Calculated properties

PBEsol gives NbSe2F in Amm2, no. 38 a unit-cell edge length a of 4.112 Å, a lattice parameter b of 9.919 Å, a c-axis length of 10.44 Å, a crystal density of 4.210 g cm⁻³, an average nearest-neighbor distance ⟨d_NN⟩ of 2.234 Å and a minimum nearest-neighbour distance for Nb of 1.881 Å.
When ZrOs2 (P63/mmc) is measured, a = 5.219, c = 8.538 Å (C14). r2SCAN gives ZrOs2 in P6_3/mmc, no. 194 a unit-cell edge length a of 5.199 Å, a c-axis length of 8.582 Å, a crystal density of 15.59 g cm⁻³, an average nearest-neighbor distance ⟨d_NN⟩ of 2.708 Å, a shortest Os–neighbor distance in the first coordination shell of 2.508 Å and a longest Os–X distance (X = first-shell neighbor) of 3.083 Å.
In experiments on TaNi3 (Pmmn), a = 4.24, b = 5.1, c = 4.52 Å (diffraction, on the paper's own axes). PBE predicts that delta-TaNi3 (uniaxial strain ∥ [010]: -1.2%) has a unit-cell edge length a of 4.261 Å, a lattice parameter b of 5.053 Å, a c-axis length of 4.570 Å, a crystal density of 12.05 g cm⁻³, an average nearest-neighbor distance ⟨d_NN⟩ of 2.526 Å and a shortest Ni–neighbor distance in the first coordination shell of 2.524 Å.
PBEsol predicts that BaHfP2 in R-3m, no. 166 (1.5 GPa) has a unit-cell edge length a of 3.869 Å, a c-axis length of 21.36 Å, a crystal density of 6.793 g cm⁻³, an average nearest-neighbor distance ⟨d_NN⟩ of 2.756 Å and an average of the 6 shortest interatomic distances from the Ba site of 3.104 Å.
Experimentally, unstrained TiSi (Pnma) has a density of 4.21 g/cm³ (X-ray). PBE gives TiSi in Cmmm, no. 65 (+1.5% equibiaxial strain in (001)) a unit-cell edge length a of 3.698 Å, a lattice parameter b of 4.291 Å, a c-axis length of 3.756 Å, a crystal density of 4.233 g cm⁻³, an average nearest-neighbor distance ⟨d_NN⟩ of 2.635 Å and a shortest Ti–neighbor distance in the first coordination shell of 2.635 Å.
As measured, unstrained HfSiO4 (zircon type (hafnon), I41/amd) has a density of 6.97 g/cm³ (synthetic). r2SCAN gives HfSiO4 in Fmmm, no. 69 (uniaxial strain ∥ [010]: -2.4%) a unit-cell edge length a of 5.592 Å, a lattice parameter b of 13.16 Å, a c-axis length of 15.15 Å, a crystal density of 3.224 g cm⁻³, an average nearest-neighbor distance ⟨d_NN⟩ of 1.715 Å and a shortest Hf–neighbor distance in the first coordination shell of 1.907 Å.
When AgSbSe2 (halite, Fm-3m) is measured, the density is 6.6 g/cm³. PBEsol predicts that AgSbSe2 in P3m1 has a unit-cell edge length a of 4.675 Å, a c-axis length of 6.095 Å, a crystal density of 5.580 g cm⁻³, an average nearest-neighbor distance ⟨d_NN⟩ of 2.595 Å, a shortest Ag–neighbor distance in the first coordination shell of 2.642 Å and a longest Ag–X distance (X = first-shell neighbor) of 2.737 Å.
Measurements on SiO2 (C2221) find a = 5.034, b = 8.755, c = 8.212 Å (diffraction, on the paper's own axes). Measurements on unstrained SiO2 (α-tridymite, C2221) find a density of 2.26 g/cm³ (natural mineral). PBE gives orthorhombic tridymite (SiO2) in C2221 (-0.75% uniaxial strain along [100]) a unit-cell edge length a of 4.996 Å, a lattice parameter b of 8.900 Å, a c-axis length of 8.368 Å, a crystal density of 2.145 g cm⁻³, an average nearest-neighbor distance ⟨d_NN⟩ of 1.621 Å and a shortest Si–neighbor distance in the first coordination shell of 1.616 Å.
PBE predicts that HfZr5Ti4Si6 in Amm2, no. 38 has a unit-cell edge length a of 5.322 Å, a lattice parameter b of 13.48 Å, a c-axis length of 7.802 Å, a crystal density of 5.904 g cm⁻³, an average nearest-neighbor distance ⟨d_NN⟩ of 2.700 Å and a shortest Si–neighbor distance in the first coordination shell of 2.708 Å.
rev-vdW-DF2 gives PbSn5O6 in P4mm (+1.5% biaxial strain in the (001) plane) a unit-cell edge length a of 3.929 Å, a c-axis length of 14.51 Å, a crystal density of 6.650 g cm⁻³, an average nearest-neighbor distance ⟨d_NN⟩ of 2.264 Å, a shortest Sn–neighbor distance in the first coordination shell of 2.250 Å and a longest Sn–X distance (X = first-shell neighbor) of 2.283 Å.
PBEsol gives Fe6CuSn4 in R-3m, no. 166 (20 GPa) a unit-cell edge length a of 5.081 Å, a c-axis length of 19.65 Å, a crystal density of 9.905 g cm⁻³, an average nearest-neighbor distance ⟨d_NN⟩ of 2.437 Å, a shortest Fe–neighbor distance in the first coordination shell of 2.402 Å and a longest Fe–X distance (X = first-shell neighbor) of 2.678 Å.
PBE+D3(BJ) gives HfSnS4 in P-3m1, no. 164 (+1.6% equibiaxial strain in (0001)) a unit-cell edge length a of 3.690 Å, a c-axis length of 11.47 Å, a crystal density of 5.224 g cm⁻³, an average nearest-neighbor distance ⟨d_NN⟩ of 2.572 Å, a shortest Hf–neighbor distance in the first coordination shell of 2.556 Å and a longest Hf–X distance (X = first-shell neighbor) of 2.556 Å.
Measurements on YFe2Si2 (I4/mmm) find a = 3.907, c = 9.927 Å (ThCr2Si2 type). PBEsol predicts that YFe2Si2 in I4/mmm, no. 139 has a unit-cell edge length a of 3.919 Å, a c-axis length of 9.487 Å, a crystal density of 5.853 g cm⁻³, an average nearest-neighbor distance ⟨d_NN⟩ of 2.411 Å, a shortest Fe–neighbor distance in the first coordination shell of 2.253 Å and a longest Fe–X distance (X = first-shell neighbor) of 2.253 Å.
PBE predicts that CuAu-ordered AlGaAs2 (+1.5% equibiaxial strain in (110)) has a unit-cell edge length a of 4.065 Å, a c-axis length of 5.822 Å, a crystal density of 4.258 g cm⁻³, an average nearest-neighbor distance ⟨d_NN⟩ of 2.497 Å, a shortest Ga–neighbor distance in the first coordination shell of 2.505 Å and a longest Ga–X distance (X = first-shell neighbor) of 2.505 Å.
r2SCAN gives Mo2RuCuAl8 in Pmm2 (-2% biaxial strain in the (001) plane) a unit-cell edge length a of 2.726 Å, a lattice parameter b of 4.288 Å, a c-axis length of 17.59 Å, a crystal density of 4.623 g cm⁻³, an average nearest-neighbor distance ⟨d_NN⟩ of 2.540 Å and a shortest Ru–neighbor distance in the first coordination shell of 2.491 Å.
PBE predicts that SiGe in Pmma, no. 51 (-2.4% equibiaxial strain in (100)) has a unit-cell edge length a of 4.013 Å, a lattice parameter b of 3.879 Å, a c-axis length of 5.471 Å, a crystal density of 3.927 g cm⁻³, an average nearest-neighbor distance ⟨d_NN⟩ of 2.383 Å and a shortest Ge–neighbor distance in the first coordination shell of 2.389 Å.
PBEsol predicts that SiSn in R3m, no. 160 has a unit-cell edge length a of 4.214 Å, a c-axis length of 41.88 Å, a crystal density of 4.542 g cm⁻³, an average nearest-neighbor distance ⟨d_NN⟩ of 2.525 Å, a shortest Sn–neighbor distance in the first coordination shell of 2.586 Å and a longest Sn–X distance (X = first-shell neighbor) of 2.806 Å.
PBEsol gives LiCuS in F-43m, no. 216 (12 GPa) a unit-cell edge length a of 5.270 Å, a crystal density of 4.653 g cm⁻³, an average nearest-neighbor distance ⟨d_NN⟩ of 2.282 Å, a shortest Cu–neighbor distance in the first coordination shell of 2.282 Å, a longest Cu–X distance (X = first-shell neighbor) of 2.282 Å and a relative volume variation of -11.20 %.
PBE predicts that V6SiAs in Pm-3 has a unit-cell edge length a of 4.718 Å, a crystal density of 6.462 g cm⁻³ and an average nearest-neighbor distance ⟨d_NN⟩ of 2.388 Å.
LDA gives PtAlPb in Imma, no. 74 a unit-cell edge length a of 5.605 Å, a lattice parameter b of 6.092 Å, a c-axis length of 6.643 Å, a crystal density of 12.57 g cm⁻³ and an average nearest-neighbor distance ⟨d_NN⟩ of 2.704 Å.
PBEsol predicts that Ti2NbTa2C5 in R3m has a unit-cell edge length a of 3.107 Å, a c-axis length of 37.96 Å, a crystal density of 9.583 g cm⁻³, an average nearest-neighbor distance ⟨d_NN⟩ of 2.189 Å, a shortest C–neighbor distance in the first coordination shell of 2.164 Å and a longest C–X distance (X = first-shell neighbor) of 2.218 Å.
PBE+D3(BJ) gives SbVSe4 in P-6m2, no. 187 a unit-cell edge length a of 3.468 Å, a c-axis length of 12.83 Å, a crystal density of 6.073 g cm⁻³, an average nearest-neighbor distance ⟨d_NN⟩ of 2.652 Å, a shortest V–neighbor distance in the first coordination shell of 2.533 Å and a longest V–X distance (X = first-shell neighbor) of 2.533 Å.
In experiments on Ru (hcp, P63/mmc), the density is 12.4 g/cm³ (298 K). LDA gives fcc Ru a unit-cell edge length a of 3.748 Å, a crystal density of 12.75 g cm⁻³, an average nearest-neighbor distance ⟨d_NN⟩ of 2.651 Å and a minimum nearest-neighbour distance for Ru of 2.651 Å.
PBE predicts that Nb4CN3 in Pm (-0.5% biaxial strain in the (100) plane) has a unit-cell edge length a of 5.382 Å, a lattice parameter b of 3.082 Å, a c-axis length of 6.015 Å, a crystal density of 7.374 g cm⁻³, an average nearest-neighbor distance ⟨d_NN⟩ of 2.058 Å and a shortest C–neighbor distance in the first coordination shell of 2.182 Å.